First-principles data

| Crystal | Symmetry | measured | Method | Volume [Å³/atom] |
|---|---|---|---|---|
| Pd2ZrAl | R-3m | - | DFT-r2SCAN | 16.6 |
| SrAgP | I41md | SrAgP (P63/mmc): volume = 23.09 Å³/atom (diffraction) | DFT-r2SCAN | 23.7 |